Calculated properties

Formula & Symmetry & Functional & Volume [Å³/atom] & measured \\
\hline
ThRh2As & Pnma & r²SCAN & 18.5 & - \\
trilithium nitride & P6_3/m & r²SCAN & 10.3 & Li3N (P6/mmm): volume 11.36 Å³/atom (diffraction) \\
AgHgVO4 & Fdd2 & r²SCAN & 14.5 & AgHgVO4 (C2): volume 14.04 Å³/atom (293 K, diffraction) \\
AgPb4V3O12 & P-3 & HSE & 16.6 & - \\
Ti5Os4 & R-3 & r²SCAN & 14.8 & - \\
Li4Ca2MgSi2N6 & C2/m & r²SCAN & 10.7 & - \\
NaCa2NiCl3 & P4/mmm & r²SCANh & 24.9 & - \\
strontium selenogallate & Fddd & r²SCAN & 27.1 & - \\
iron sesquioxide & Cmcm & r²SCAN & 13.8 & Fe2O3 (R-3c): volume 10.09 Å³/atom (diffraction) \\
Cu3PS4 & Pmn21 & r²SCAN & 17.1 & volume 17.52 Å³/atom (diffraction) \\
Sb4TeSe5 & Cm & r²SCAN+rVV10 & 28.9 & - \\
Cs8Mg32Sb3As21 & P4/mmm & r²SCAN & 27.8 & - \\
Ba2LuHfHO5 & Cmcm & r²SCAN & 15.0 & - \\
TiVSb4 & P4/mcc & r²SCAN & 21.4 & - \\
TiNbMoN3 & R3c & r²SCAN & 10.2 & - \\
MoIr5Pt3 & Imm2 & r²SCAN & 14.7 & - \\
Ba31YO31N & C2/m & r²SCAN0 & 20.9 & - \\
RbBaSnNbO6 & F-43m & r²SCAN & 13.7 & - \\
CeTi7O16 & Cm & r²SCAN & 12.1 & - \\
NiTiTeO6 & P312 & HSE & 10.9 & - \\
B29C14N29 & Cm & r²SCAN+rVV10 & 8.8 & - \\
Hf3Zn3N & Fd-3m & r²SCAN+rVV10 & 15.0 & - \\
Hf2Co17 & R-3m & r²SCAN & 11.9 & - \\
Ti4Sb7Se17 & P1 & r²SCAN+D4 & 28.0 & - \\